Compound; Space group; Case; experiment; Method; Remark; Result
GeSb2Se4 (11-20); #160; -; -; r2SCAN+rVV10; -; surface energy 0.5 J/m²
Na-Ba-Pd compound NaBaPd; #62; (102) facet; -; DFT-r2SCAN; -; work function 2.3 eV
Hg3(BF4)2F4; P63; -; -; HSE06+D3; -; "calculated least direct gap 4.09 eV; calculated band gap with spin-orbit coupling 3.63 eV; density 6.09 g/cm³; energy above competing phases 6 meV/atom"
Sc-Ni-Al compound Sc2Ni4Al3; #64; -; -; DFT-r2SCAN; -; "density 5.22 g/cm³; energy above competing phases 53 meV/atom; cohesive energy 4.75 eV/atom; states at Fermi level 0.55 per eV per atom"
magnesium palladium oxide Mg2PdO4; #1; -; -; derived from HSE06, and from the study of doping limits (r2SCAN, against HSE06's band edges); -; span between the two doping limits 0.67 eV
IrBe2Al; F-43m; -; -; DFT-r2SCAN; -; formation energy -0.4 eV per atom
Si2S3; #162; -; -; r2SCAN+rVV10; -; "density 2.21 g/cm³; energy above competing phases 30 meV/atom; cohesive energy 4.42 eV/atom"
orthorhombic InVO4; -; -; -; HSEsol; -; calculated band gap 4.9 eV
sulvanite-type Cu3VSe4; -; -; -; the study of doping limits (r2SCAN, against HSE06's band edges); -; "p-type doping limit above the valence-band top -0.66 eV; n-type doping limit below the conduction-band bottom 0.07 eV"
Ca3GeO5; P4/ncc; -; -; DFT-r2SCAN; -; electronic permittivity by r2SCAN 3.23
ZrAu4Al2; I4/mmm; -; -; DFT-r2SCAN; the magnetic order is undecided; "largest atomic moment 0.23 μB; magnetisation 0.03 T; size of the spin polarisation at Fermi level 22 %; lead of parallel spins over the best other order 0.0 meV per magnetic atom"
CuGa3P2S2; #26; -; -; DFT-HSE06; -; formation energy -0.6 eV per atom
BaAgScTe3; Cmcm; neutral Ag vacancy, Ag-rich; -; r2SCAN+rVV10; -; formation energy 0.2 eV
NiAs-type MgTe; P63/mmc; -; "MgTe (F-43m): band gap = 3.6 eV; MgTe (wurtzite, P63mc): density = 3.86 g/cm³ (calculated density)"; DFT-HSE06; -; "calculated least direct gap 2.75 eV; calculated band gap with spin-orbit coupling 1.24 eV; density 4.83 g/cm³; energy above competing phases 51 meV/atom"
actinium phosphide AcP; #194; -; -; DFT-HSE06; -; formation energy -1.5 eV per atom
Ta-Co-Al compound TaCo4Al3; #139; -; -; DFT-r2SCAN; -; "shear modulus 119 GPa; Young's modulus 297 GPa"